First-principles data

- Ga$_2$Sb$_2$Te$_5$Se in P1: mBJ calculated band gap E$_g$ 1.2 eV
- Hf$_2$PtSi$_2$ in C2/m, lattice fixed to that of Hf$_2$NiSi$_2$: hybrid DFT (HSE06) calculated band gap E$_g$ 0.0 eV
- ZrGa2-type TiAl$_2$: vdW-DF2 calculated band gap E$_g$ 0.0 eV
- Mg2MoO4 in C2/c: PBEsol+DMFT calculated band gap E$_g$ 1.1 eV
- V$_3$AlN in Cmcm: DFT (LDA) calculated band gap E$_g$ 0.0 eV
- Na$_2$AuGaF$_6$ in C2/m, -0.5% (100) biaxial strain: SOGGA11 calculated band gap E$_g$ 3.6 eV
- YHf$_2$Al$_4$ in I4/mmm: SOGGA calculated band gap E$_g$ 0.0 eV
- CoPt$_4$ in R$\bar{3}$m, spiral order, spins rotating in 120° steps: DFT (LDA) calculated band gap E$_g$ 0.0 eV
- RbYO$_2$ in R$\bar{3}$m, +3.38% shear deformation between [11$\bar{2}$0] and [1$\bar{1}$00]: HSE06@PBE calculated band gap E$_g$ 5.2 eV
- CsRbNbCl$_4$Br$_2$ in I$\bar{4}$m2, [001] axis strained uniaxially by +3%: DFT (LDA) calculated band gap E$_g$ 0.0 eV
- RuPdSi in P4/nmm, lattice fixed to that of CoPdSi: hybrid DFT (HSE06) calculated band gap E$_g$ 0.0 eV
- uranium dibismuthide in P4/nmm: PBEsol+SOC (remark: not the ground state) calculated band gap E$_g$ 0.0 eV; vs observed: band gap 0 eV (a metal, no gap)